| Formula | Symmetry | Case | Functional | Remark | Result | experiment |
|---|---|---|---|---|---|---|
| B2 Ba3 O12 Ti3 | #189 | -0.8% biaxial strain in the (0001) plane | PET-OMat-S+D3(BJ) (machine-learned potential) | - | volume 13 Å³ per atom | unstrained B2 Ba3 O12 Ti3 (P-62m): volume = 13.03 Å³/atom (diffraction) |
| chalcopyrite CdSnSb₂ | - | - | GGA-PBEsol | - | bulk modulus 43 GPa | - |
| Al2 Ga1 V3 Zn6 | #12 | -1.5% biaxial strain in the (001) plane | PET-OMat-S (machine-learned potential) | - | energy relative to the unstrained cell 5.405 meV/atom; mean in-plane stress, positive in tension -4.179 GPa | - |
| C1 N2 Nb2 Zr1 | #44 | - | GGA-PBEsol | - | bulk modulus 295 GPa | - |
| Ir1 Rh7 | #225 | - | GGA-PBEsol | - | Poisson's ratio (Hill average) 0.249; longitudinal speed of sound in a polycrystal 6.311 km/s; transverse speed of sound in a polycrystal 3.649 km/s; elastic Debye temperature 505.6 K | - |
| Cs1 F8 P2 Rb1 | #5 | - | LDA | - | energy of formation -2.7 eV per atom | - |
| B2 Ba1 Cd1 O5 | #5 | - | r²SCAN | - | mean distance from the Cd site to its 4 nearest neighbours 2.175 Å | - |
| Ca1 Se3 | #63 | - | PET-OMat-S+D3(BJ) (machine-learned potential) | doubtful: it relaxed to a cell whose proportions differ from the given one's by over 8% | volume 25 Å³ per atom | - |